Calculated properties

At the PBEsol+D3 level, Cd2HgS3 (#119) shows an average volume per atom of 24.0 Å^3/atom. According to DFT-PBEsol, Zn2SeTe (P-4m2) (+1% uniaxial strain along [001]) has an average volume per atom of 25.2 Å^3/atom. At the SCAN level, CsCl-type PdCa shows an average volume per atom of 21.3 Å^3/atom. According to DFT (r2SCAN), CaRh2P2 (I4/mmm) has an average volume per atom of 15.6 Å^3/atom. At the LAK level, Heusler LuPd2Sn shows an average volume per atom of 19.6 Å^3/atom. Experiment gives it a volume of 18.34 Å³/atom (diffraction). At the DFT-PBEsol level, NiCuAl3 (#156) shows an average volume per atom of 13.9 Å^3/atom. At the DFT-PBE level, ZrPtGe (#216) (-1% biaxial strain parallel to (111)) shows an average volume per atom of 19.6 Å^3/atom. When unstrained ZrPtGe (Pnma) is measured, the volume is 16.91 Å³/atom (295 K, diffraction). According to DFT-PBEsol, CuAu-ordered InGaSb2 has an average volume per atom of 31.5 Å^3/atom. According to DFT (r2SCAN), AlB2-type YB2 (P6/mmm) (-2.4% biaxial strain in the (0001) plane) has an average volume per atom of 11.7 Å^3/atom. Experiment gives unstrained YB2 (P6/mmm) a volume of 11.98 Å³/atom (diffraction). At the DFT (r2SCAN) level, hexagonal Ti3Sn shows an average volume per atom of 17.8 Å^3/atom. At the DFT (LDA) level, zinc-blende ZnS (F-43m) (-1.2% biaxial strain in the (001) plane) shows an average volume per atom of 18.5 Å^3/atom. Measurements on unstrained ZnS (F-43m) find a volume of 20.51 Å³/atom (diffraction). According to DFT (r2SCAN), rocksalt MgSe has an average volume per atom of 20.4 Å^3/atom.